First-principles data

formula & symmetry & case & lab value & functional & remark & result \\
\hline
MnPt$_{5}$P & P4/mmm, tetragonal & - & ordered moment = 3.051 μB (for Mn, 9 K, powder neutron diffraction) & LAK & - & mean density of states in a window of roughly ±0.4 eV centred on E$_{F}$ 0.387 states/eV per atom; spin polarisation in the vicinity of the Fermi level 14.27 %; largest on-site spin moment 4.170 μB \\
TiCoNiCu & F$\bar{4}$3m, cubic & Pt$_\text{Ni}$, 1 in 8 & - & r2SCAN meta-GGA & - & substitution energy -0.78 eV \\
IrPd$_{3}$Ge$_{2}$Si$_{2}$ & Pm, monoclinic & - & - & DFT (PBEsol) & - & E$_{f}$ -0.57 eV/atom \\
CaZn$_{2}$Al$_{2}$ & I4/mmm, tetragonal & - & - & DFT-LDA & - & volume per atom 18.0 Å³ per atom \\
La$_{4}$Sn$_{3}$ & I$\bar{4}$3d, cubic & Ca$_\text{La}$, 6.25% Ca & - & DFT (PBEsol) & doubtful & mean density of states in a window of roughly ±0.4 eV centred on E$_{F}$ 0.727 states/eV per atom \\
Cd$_{2}$ZnS$_{2}$Te & Cm, monoclinic & - & - & DFT (PBEsol) & - & lowest ω$_{opt}$(Γ) (< 0 if imaginary) 41.36 1/cm \\
Ir (iridium) & R$\bar{3}$m, rhombohedral & (0001) slab, 13.3 Å film & - & r2SCAN meta-GGA & - & average distance from each atom to its closest neighbor 2.680 angstrom; geometric slab thickness excluding atomic radii 10.96 angstrom; shortest interatomic distance 2.670 angstrom \\
Zr3TiW2Si4 & Amm2 & - & - & PET-OMAD-S (machine-learned potential) & - & S-wave velocity of the polycrystalline material 3.431 km/s; Debye characteristic temperature from elastic data 449.3 K \\
Ba$_{2}$PbZr$_{3}$O$_{9}$ & C2, monoclinic & - & - & r2SCAN meta-GGA & - & volume per atom 14.8 Å³ per atom \\
Cd3Hg3S4Te2 & P3m1 & As substituting for Te (site 1 of 2), 1 in 6 & - & r2SCAN meta-GGA & - & unit-cell parameter a 4.291 angstrom; c-axis length 21.29 angstrom; avg. dopant–NN distance (4 neighbors) 2.567 angstrom; volume change per atom -1.478 % \\
ScIn$_{3}$GaN$_{5}$ & R3m, rhombohedral & (11$\bar{2}$0) slab, 5.2 Å film & - & HISS & - & calculated smallest valence-to-conduction band gap at the same k-point 2.140 eV \\
V$_{3}$PO$_{7}$ & - & slab model of the (11$\bar{2}$0) surface, about 8 Å thick (on the ordered crystal's own axes), with Mn for the outermost V & - & DFT (PBEsol) & - & average distance from each atom to its closest neighbor 1.706 angstrom; thickness between the outermost atoms 6.829 angstrom; substituent–host nearest-neighbor distance in the film 1.990 angstrom \\
ZrTiS$_{4}$ & P$\bar{1}$, triclinic & - & - & MS1 & - & calculated band-gap energy 0.76 eV \\
CdHg$_{5}$Te$_{6}$ & P1, triclinic & - & - & r2SCANh & - & calculated largest eigenvalue gap in the neighborhood of the Fermi level 0.252 eV; calculated energy gap between occupied and unoccupied states 0.252 eV \\
TiSn$_{3}$S$_{4}$Se$_{4}$ & Pm, monoclinic & - & - & r2SCAN+D3(BJ) & - & unit-cell parameter a 6.416 angstrom; b-axis lattice constant 3.677 angstrom; c-axis length 12.08 angstrom \\
Co$_{3}$PdNi & Cmcm, orthorhombic & (001) slab, 8.1 Å film & - & MACE-MPA-0 (machine-learned potential) & - & specific surface energy 1.88 J/m^2 \\
MgHf2C & R3m & (11-20) surface, 6.5 Å film & - & BEEF-vdW & doubtful: it includes the strain energy of another functional's geometry & specific surface energy 1.99 J/m^2 \\
rock-salt barium oxide & Fm$\bar{3}$m, cubic & Mg$_\text{Ba}$, 1 in 16 & - & DFT (PBEsol) & - & unit-cell parameter a 5.461 angstrom; avg. dopant–NN distance (6 neighbors) 2.663 angstrom; volume change per atom -1.564 % \\
Co$_{2}$B (dicobalt boride) & I4/mcm, tetragonal & P$_\text{B}$, 1 in 8 & - & SOGGA11 & - & mean density of states in a window of roughly ±0.4 eV centred on E$_{F}$ 1.148 states/eV per atom; spin polarisation in the vicinity of the Fermi level -44.99 %; net spin magnetization integrated over the cell 13.29 μB; largest on-site spin moment 0.944 μB \\
SnMoSe$_{3}$Te & P3m1, trigonal & I$_\text{Te}$, 1 in 4 & - & r2SCAN+rVV10 & - & unit-cell parameter a 3.615 angstrom; c-axis length 12.94 angstrom; avg. dopant–NN distance (3 neighbors) 2.768 angstrom; volume change per atom 0.515 % \\
Ti$_{5}$Ge & C2/m, monoclinic & Ta$_\text{Ti}$ (site 1 of 3), 1 in 30 & - & r2SCAN-L & doubtful: it includes the strain energy of another functional's geometry & substitution energy 0.52 eV \\
tetragonal BeAg₂SiSe₄ & No. 82 & - & - & DFT (PBEsol) & - & m$_{e}$* 0.14 m_e \\
CrGaS$_{3}$ & Cmc2$_{1}$, orthorhombic & - & - & optB88-vdW & - & magnetic moment 0.60 μB/atom \\
Mn$_{2}$Fe$_{5}$Co & P3m1, trigonal & Zn$_\text{Mn}$ (next to 6 Fe and 6 Mn), 25% Zn & - & r2SCAN meta-GGA & - & unit-cell parameter a 2.601 angstrom; c-axis length 17.15 angstrom; volume change per atom 25.76 % \\